DFT results

| formula | symmetry | case | experiment | method | remark | result |
|---|---|---|---|---|---|---|
| CrRu4 | I4/m | - | - | PBEsol+DMFT | - | calculated electronic band gap 0.00 eV |
| KNbSe3 | Pm-3m | - | - | HSE | - | calculated electronic band gap 0.00 eV |
| C6H11NSe5 | P1 | at 2 GPa | - | HSE06+D3 | - | maximum distance from H to its first-shell neighbors 1.498 Å; relative volume change -12.35 % |
| SrBi2SnO6 | R3 | - | - | LAK | - | average electron effective mass 1.06 m_e |
| Fe4Ni3Pt2 | Imm2 | - | - | EAM (force field) | - | shear modulus (VRH average) 50.16 GPa; isotropic Young's modulus in the Voigt–Reuss–Hill (VRH) scheme 137.4 GPa; Poisson's ratio (Voigt–Reuss–Hill average) 0.369; longitudinal wave speed c_L in a polycrystal 4.386 km/s; transverse acoustic velocity v_T in polycrystalline form 1.998 km/s; θ_D from elastic constants 296.3 K |
| WNb2S4Se2 | P3m1 | - | - | r²SCAN+D3(BJ) | - | mean atomic volume 20.3 Å^3/atom |
| MoCo5 | Cmmm | - | - | GGA-PBEsol | - | mean atomic volume 10.9 Å^3/atom |
| KScIn2Br6 | R3 | R3 order with 60% unlike pairs | - | r²SCAN | doubtful: a label or description may not fit the structure that was computed | total energy with respect to the R3 configuration with 100% unlike-atom pairs 3.598 meV per atom |
| Bi2O2S | Pnnm | at 1.5 GPa | - | RS-DDH | doubtful: the cell's symmetry or starting geometry may have kept it from a lower structure | calculated electronic band gap 1.35 eV |
| cubic CsPbBr3 | Pm-3m | +1% uniaxial strain along [110], other dimensions held | unstrained CsPbBr3 (Pnma): hole mass = 0.26 m_e (angle-resolved photoelectron spectroscopy) | r²SCAN | - | hole eff. mass (directional harmonic avg.) 0.183 m_e; strain energy 0.339 meV per atom; uniaxial normal stress (compression negative) 0.325 GPa |
| Pd5Al | Cmmm | - | - | PET-OMat-S (machine-learned potential) | - | K_0 163 GPa |
| Ba2NiO3F | P4/nmm | - | - | HSE | - | ΔH_f -2.38 eV/atom |
| Sn5SiGe6 | P3m1 | -3% biaxial strain in the (0001) plane | - | HSE | - | D(E) averaged from about 0.4 eV below to about 0.4 eV above E_F 0.036 states/eV per atom |
| Li5HCl4 | I4/mmm | +1% uniaxial strain along [110] | - | SevenNet-0+D3(BJ) (machine-learned potential) | - | strain energy 0.279 meV per atom; uniaxial normal stress (compression negative) 0.596 GPa |
| In4Al2N5Sb | P3m1 | - | - | DFT-LDA | doubtful: it includes the strain energy of another functional's geometry | ΔH_f -0.50 eV/atom |
| Mo2CrS2Se4 | P3m1 | - | - | DFT-LDA | not the ground state; doubtful | mean atomic volume 18.6 Å^3/atom |
| Ga5Au2SnSb | Imm2 | - | - | PET-OMat-S (machine-learned potential) | - | ΔH_f -0.09 eV/atom |
| Zn6SSeTe4 | Cm | - | - | PET-MAD-S 1.6 (machine-learned potential) | - | ΔH_f -0.56 eV/atom |
| Sn2HfSe5S | Cm | - | - | MS-PBEl | - | hole eff. mass (directional harmonic avg.) 0.374 m_e |
| CaMnAsH | P4/nmm | at 10 GPa | - | r²SCAN | - | net magnetization 0.49 μB per atom |
| Sc4CSeS2 | Imma | Imma order with 62% unlike pairs | - | r²SCAN | - | density 4.031 g/cm^3; mean nearest-neighbor separation 2.461 Å; lattice parameter a 7.202 Å; unit-cell edge length b 10.38 Å; unit cell dimension c 7.385 Å |
| CsScS2 | P63/mmc | at 1.5 GPa | - | GGA-PBEsol | - | average electron effective mass 0.50 m_e |
| Ni3N | P6322 | +1% biaxial strain in the (10-10) plane | - | HSE | - | calculated electronic band gap 0.00 eV |
| orthorhombic ZnGeN2 | Pna21 | -1% uniaxial strain along [001] | unstrained ZnGeN2 (beta-NaFeO2-type orthorhombic, Pna21): band gap = 3.4 eV (powder, UV-vis diffuse reflectance) | HSE | - | calculated electronic band gap 3.34 eV |